Calculated properties

Pb4FeRuTa2O12 (I4/mmm); PBEsol; volume per atom: 12.7 Å³ per atom
NbH (I4/mmm), (001) in-plane biaxial strain of -1.5%; PBEsol; softest optical mode frequency at q = 0 (negative if unstable): 493.6 cm^-1
PdNi<sub>3</sub>Sn<sub>4</sub> (Pm); PBEsol; volume per atom: 17.0 Å³ per atom
CuSbC<sub>2</sub>O<sub>6</sub> (R-3); SevenNet-0 (machine-learned potential) (remark: without LO-TO splitting); highest phonon wavenumber at q = 0 (without LO–TO splitting): 1330 cm^-1
WMoO6 (P4/n), -1.5% uniaxial strain along [100]; PET-OMat-S (machine-learned potential); volume per atom: 14.0 Å³ per atom
ordered PtSe<sub>1.5</sub>Te<sub>0.5</sub> (P3m1), (0001) in-plane biaxial strain of -2.4%; vdW-DF-C09; DOS within ~0.2 eV of E<sub>F</sub>: 0.569 states/eV per atom; strain energy E<sub>s</sub>: 10.39 meV per atom; average in-plane stress (tensile positive): -3.127 GPa
Sn3ZnO4 (Fmm2); PBE+D3(BJ); electron band mass: 0.32 m_0
Zr<sub>5</sub>Al<sub>2</sub>C<sub>3</sub> (R-3m); PBEsol; unit-cell edge length a: 3.303 angstrom; lattice parameter c: 51.47 angstrom; calculated density: 5.596 g/cm^3; average nearest-neighbor distance: 2.425 angstrom; minimum first-shell distance around Zr: 2.240 angstrom; longest Zr–X distance (X = first-shell neighbor): 2.367 angstrom
Ge<sub>2</sub>Si<sub>5</sub> (R3m); PBEsol; formation energy: 0.01 eV atom⁻¹
NiAs-type RhTe; PBEsol; ρ<sub>0λ</sub> within the basal plane: 11.52 10⁻¹⁶ Ω m²; product of resistivity and electron mean free path along the c direction: 8.018 10⁻¹⁶ Ω m²
V<sub>2</sub>TaNbO<sub>8</sub> (Imm2), ε_[010] = -2.4%, uniaxial; PBE; volume per atom: 11.0 Å³ per atom
Zr<sub>2</sub>CN (P4/mmm); PBE; bulk elastic modulus: 237 GPa
ordered Mg<sub>0.6</sub>Zn<sub>0.4</sub>O (R-3m), ε_[0001] = -1.5%, uniaxial; SevenNet-l3i5 (machine-learned potential); volume per atom: 9.8 Å³ per atom
ordered Ti<sub>0.5</sub>Zr<sub>0.5</sub>O<sub>2</sub> (R-3m); PBEsol; unit-cell edge length a: 3.515 angstrom; lattice parameter c: 16.80 angstrom; calculated density: 5.628 g/cm^3; average nearest-neighbor distance: 2.088 angstrom; minimum pair distance r<sub>min</sub> around Ti sites: 2.040 angstrom; vs observed: Ti0.5Zr0.5O2 (orthorhombic, Pbcn): density = 5.06 g/cm³
B20 RuGe (P2<sub>1</sub>3); GW (G0W0@PBE) (remark: doubtful: the step to a band edge, which was taken from another method's bands, may not hold here); calculated lowest direct band-gap energy E<sub>dir</sub>: 0.358 eV; vs observed: band gap = 0.15 eV (B20 cubic, ceramic, electrical resistivity)
Ga<sub>2</sub>Al<sub>4</sub>PAs<sub>5</sub> (P3m1); PBE; formation energy: -0.47 eV atom⁻¹
ordered Cd<sub>0.25</sub>Zn<sub>0.75</sub>F<sub>2</sub> (C2/m); PET-MAD-S 1.6 (machine-learned potential); Voigt–Reuss–Hill shear modulus: 32.38 GPa; E<sub>VRH</sub>: 87.12 GPa; ν (Hill average): 0.345; isotropic aggregate V<sub>P</sub>: 5.150 km/s; speed of sound (shear waves, polycrystal): 2.504 km/s; θ<sub>D</sub> from elastic constants: 362.5 K
PtCoSi (Pm); MACE-MPA-0 (machine-learned potential); bulk elastic modulus: 202 GPa
Mn2FeNi9 (Cmmm); MEAM (force field); volume per atom: 11.3 Å³ per atom
MnAl (Pm-3m), constrained to the MnRh lattice; LDA (remark: without LO-TO splitting); highest phonon wavenumber at q = 0 (without LO–TO splitting): 313 cm^-1
ordered Hf<sub>0.5</sub>Ti<sub>0.5</sub>Ge (Pmma), (001) in-plane biaxial strain of +2%; PET-OMAD-S (machine-learned potential); volume per atom: 17.2 Å³ per atom
InHfZr3AlN2 (P3m1); SevenNet-0 (machine-learned potential); second-order elastic constant C<sub>44</sub>: 47.81 GPa
TiAl<sub>2</sub>NbCo<sub>8</sub> (R3m); MACE-MPA-0 (machine-learned potential); formation energy: -0.22 eV atom⁻¹
MnFeCo<sub>3</sub>Ni<sub>3</sub> (P4mm); r2SCAN; net magnetization: 1.66 μB/atom